| crystal | symmetry | theory | remark | energy of formation [eV/atom] | expt. |
|---|---|---|---|---|---|
| LaCaAsSe | R3m, #160 | LDA | doubtful: it includes the strain energy of another functional's geometry | -1.73 | - |
| SnPb4Te5 | Immm, #71 | r2SCAN | - | -0.46 | - |
| VCo2SiGe | Cmcm, #63 | PET-OMat-S (machine-learned potential) | - | -0.17 | - |
| W2Co2NiRh | C2 | SevenNet-l3i5 (machine-learned potential) | - | -0.09 | - |
| anosovite-type tritantalum pentanitride | - | MACE-MPA-0 (machine-learned potential) | - | -1.12 | formation enthalpy -849.8 kJ/mol (powder, high-temperature oxide melt drop solution calorimetry) |
| KCs4H5 | R-3m, #166 | PBEsol | - | -0.19 | - |
| ScPdCu | Cmcm | HSE06 | doubtful: it includes the strain energy of another functional's geometry | -0.68 | - |
| CuBi3SiSe7 | P6_3, #173 | PBEsol | - | -0.33 | - |
| Sr2Ni5PdSn | Cm | r2SCAN | - | -0.07 | - |
| Zn2Ag3CuSi2S8 | C2, #5 | LDA | doubtful: it includes the strain energy of another functional's geometry | -0.57 | - |
| Ti2ZrMoSe8 | C2/m | r2SCAN | doubtful: it includes the strain energy of another functional's geometry | -1.14 | - |
| NiCo2Fe2 | R3m, #160 | HSE06 | doubtful: it includes the strain energy of another functional's geometry | -0.05 | - |